How well do first-principles methods describe LiMg2RuH7 (P63/mmc)?

Volume: calculated: r2SCAN+rVV10 9.05 Å³/atom; DFT-r2SCAN 9.13 Å³/atom | measured: 9.28 Å³/atom (diffraction)